compound, symmetry, functional, atomic volume [A^3/atom], experimental value
sodium nickel nitride (Na₂Ni₂N), "P4/mmm, #123", DFT (r2SCAN), 13.3, -
lanthanum copper aluminum selenide (LaCu₂AlSe₄), "P3₁21, #152", DFT (r2SCAN), 23.2, -
Ru2TaIn, Fm-3m, r²SCANh, 15.7, -
La₂(CN₂)₃, "C2/m, #12", DFT (r2SCAN), 15.0, -
W₂Te₃Se, "P3m1, #156", r²SCAN+rVV10, 24.3, -
barium vanadium rhenium oxide (BaVReO₇), "P2₁, #4", DFT (r2SCAN), 16.4, -
tantalum molybdenum carbide (TaMoC₂), "P6₃/mmc, #194", DFT-PBEsol, 10.5, -
La5RhTe4, P4/nmm, r²SCAN+rVV10, 32.6, -
MoO3, P213, DFT (r2SCAN), 12.8, MoO3 (Pnma): volume = 12.69 Å³/atom (diffraction)
Ni3GeN, Cmcm, DFT-PBEsol, 10.4, -
intermetallic Mg₄NiRh₆Bi₆, "Im3̄m, #229", r²SCAN+rVV10, 19.1, -
AlZr2SiTe2, P-4m2, DFT (r2SCAN), 21.7, -
intermetallic HfZr₂Pd₂, "P4/nmm, #129", DFT-PBEsol, 18.7, -
In₂SeS₂, "I4₁md, #109", r²SCAN+rVV10, 30.2, -
MgWMoN₄H₂, "P3m1, #156", r²SCAN+rVV10, 8.7, -
intermetallic Ba₂Sc₈Ir₅Pd₃, "I4/mmm, #139", DFT-PBEsol, 20.2, -